TaNbW2 in F-43m, under 6 GPa by r²SCAN → volume 16.4 Å³ per atom
rutile MgF2 by PBE (remark: without LO-TO splitting) → highest zone-center phonon 494 cm⁻¹; vs expt.: highest zone-centre phonon 515 cm⁻¹ (polarized Raman scattering at room temperature)
Al2TeSe in P63mc by LDA → elastic constant C13 9.76 GPa, elastic constant C33 33.33 GPa, elastic constant C44 7.73 GPa, Poisson's ratio (Hill average) 0.254
Mg2Pb in Fm-3m by PBE → volume 27.7 Å³ per atom; vs expt.: volume 26.62 Å³/atom (diffraction)